First-principles data

According to r²SCAN, FeErO3 (Pnma) (remark: 4f moments left out) has a spin moment of Fe of 3.80 μB. As measured, it has an ordered moment of 4.62 μB (for Fe, 43 K, neutron powder diffraction). According to r2SCAN+D3, cubanite (Fe2CuS3) (remark: D3 may have made this false) has a spin moment of Fe of 3.20 μB. Experiment gives Fe2CuS3 (Pnma) an ordered moment of 3.2 μB (for Fe, roughly). At the PBEsol with its own U and V level, kamiokite (Mo3Fe2O8) (on the r2SCAN+U structure) shows a spin moment of Fe of 3.44 μB. Experimentally, it has an ordered moment of 4.6 μB (for Fe, 4.2 K, neutron powder diffraction). According to rev-vdW-DF2, ilmenite TiFeO3 has a spin moment of Fe of 3.35 μB. When it is measured, the ordered moment is 4 μB (ilmenite, for Fe). According to PBE+U, Fe2BaSe3 (Pnma) has a spin moment of Fe of 3.33 μB. Experimentally, Fe2BaSe3 (Pnma) has an ordered moment of 2.8 μB (orthorhombic Pnma, powder, for Fe, neutron scattering). At the r2SCANh level, rutile FeF2 (P42/mnm) shows a spin moment of Fe of 3.43 μB. Experimentally, it has an ordered moment of 4 μB (for Fe, 23 K). According to GGA-PBEsol, Fe2BP3O12 (P63/m) has a spin moment of Fe of 3.73 μB. According to MS2, jamesonite (FePb4Sb6S14) has a spin moment of Fe of 0.00 μB. At the PBE+U level, Fe4LaSb12 (Im-3) shows a spin moment of Fe of 2.35 μB. At the rVV10 level, FeGe(OH)6 (P1) shows a spin moment of Fe of 3.39 μB. At the vdW-DF2 level, barringerite (Fe2P) shows a spin moment of Fe of 2.22 μB. Experiment gives it an ordered moment of 0.92 μB (single crystal, for Fe, 77 K, polarized neutron diffraction at liquid-nitrogen temperature). At the r2SCAN+D3 level, FeLa4Sb2Se10 (Pbcm) (remark: D3 may have made this false) shows a spin moment of Fe of 3.23 μB. At the revPBE+D3 level, filled skutterudite Fe4CaSb12 shows a spin moment of Fe of 0.55 μB. According to LDA, FeSb2O4 (P42/mbc) has a spin moment of Fe of 0.56 μB. In the lab, it shows an ordered moment of 3.8 μB (for Fe, roughly, at 4.2 K, by neutron diffraction, on a powder). According to r²SCAN, FePS3 (C2/m) has a spin moment of Fe of 3.43 μB. Measurements on FePS3 (C2/m) find an ordered moment of 4.52 μB (monoclinic layered, single crystal, for Fe, 2 K, single-crystal neutron diffraction). At the MS2 level, γ′-Fe4N shows a spin moment of Fe of 3.11 μB. Measurements on it find an ordered moment of 3 μB (for Fe, corner site).